Computed values

| crystal | symmetry | system | theory | bulk modulus [GPa] | measured |
|---|---|---|---|---|---|
| GaSc3N4 | P-43m | - | PET-OMat-S (machine-learned potential) | 144 | - |
| rocksalt LaTe | Fm3̄m, No. 225 | - | r2SCAN meta-GGA | 59 | bulk modulus 60.6 GPa |
| ordered LiBeAs₀.₅Sb₀.₅ | P6̄m2, No. 187 | - | PET-MAD-S 1.6 (machine-learned potential) | 47 | - |
| strontium aluminum tantalum oxide (Sr₂AlTaO₆) | P4/mmm, No. 123 | - | DFT (PBEsol) | 181 | - |
| AgCd intermetallic | Pm3̄m, No. 221 | - | r2SCAN meta-GGA | 89 | - |
| Al₂Ga₃N₃As₂ | R3m, No. 160 | - | MACE-MPA-0 (machine-learned potential) | 93 | - |
| LiNiGa₂ intermetallic | Fm3̄m, No. 225 | - | DFT-LDA | 118 | - |
| aluminum nitride (AlN) | F4̄3m, No. 216 | - | DFT (PBE) | 192 | AlN (wurtzite, P63mc): bulk modulus 202 GPa |
| titanium nitride (TiN) | P6̄m2, No. 187 | - | DFT (PBEsol) | 274 | TiN (Fm-3m): bulk modulus 282 GPa (powder, radial X-ray diffraction in a diamond-anvil cell at 54.7 degrees) |
| titanium lanthanum boride (Ti₃LaB) | Pm3̄m, No. 221 | - | MACE-MPA-0 (machine-learned potential) | 62 | - |
| gallium aluminum arsenide (GaAl₂As₃) | P3m1, No. 156 | - | PET-MAD-S 1.6 (machine-learned potential) | 67 | - |
| ordered AlP₀.₅As₀.₅ | Pm, No. 6 | - | PET-OMat-S (machine-learned potential) | 74 | - |
| Pb₃SSeTe | P3m1, No. 156 | - | SevenNet-l3i5 (machine-learned potential) | 44 | - |
| Mg₁₀GaBi intermetallic | C2, No. 5 | - | SevenNet-0 (machine-learned potential) | 37 | - |
| CoAuSn₈ intermetallic | C222, No. 21 | - | SevenNet-0 (machine-learned potential) | 52 | - |
| tin silicide (SnSi₅) | I4̄m2, No. 119 | - | DFT-LDA | 85 | - |
| aluminum antimonide (AlSb) | - | - | r2SCAN meta-GGA | 56 | bulk modulus 58.1 GPa |
| ordered Mg₀.₂Zn₀.₈O | R3̄m, No. 166 | - | rigid-ion Morse (force field) | 186 | - |
| ordered Mg₀.₂₅Cd₀.₂₅Zn₀.₅O | C2, No. 5 | C2 ordering | MACE-MPA-0 (machine-learned potential) | 97 | - |
| gadolinium silver boride (GdAg₃B) | Pm3̄m, No. 221 | - | MACE-MPA-0 (machine-learned potential) | 76 | - |
| YPb₃ intermetallic | Pm3̄m, No. 221 | - | DFT (PBE) | 49 | - |
| TiCoBi intermetallic | F4̄3m, No. 216 | - | DFT (PBEsol) | 140 | - |
| Bi₄PO₄Br | C2/m, No. 12 | - | PBE+D3 | 51 | - |
| AgInAsCl | I212121 | - | PET-OMat-S (machine-learned potential) | 12 | - |
| TaGdP₂Cl₂ | R3̄m, No. 166 | - | PET-OMat-S (machine-learned potential) | 66 | - |
| BN | P6̄m2, No. 187 | initialized in the P6̄m2 phase | r2SCAN+rVV10 | 149 | BN (c-BN, F-43m): bulk modulus 377 GPa |
| ZrGe3Si2N8 | C2 | - | PET-MAD-S 1.6 (machine-learned potential) | 189 | - |
| NbSiC₂ | P6₃mc, No. 186 | - | PET-MAD-S 1.6 (machine-learned potential) | 196 | - |
| cesium gold copper oxide (Cs₂AuCuO₂) | C2/m, No. 12 | - | SevenNet-0 (machine-learned potential) | 16 | - |
| ZrSrO₂Se | P4/mmm, No. 123 | - | DFT (PBE) | 100 | - |
| ordered Cd₀.₇₅Zn₀.₂₅S₀.₇₅Se₀.₂₅ | R3m, No. 160 | - | PBEsol+D3 | 77 | - |
| YScN2 | P4/mmm | - | DFT (PBEsol) | 186 | - |